Benchmark for Nd4Os6O19 (I23)

Volume. Calculations give 12.41 Å³/atom with DFT (r2SCAN). Experiment gives 12.39 Å³/atom (diffraction).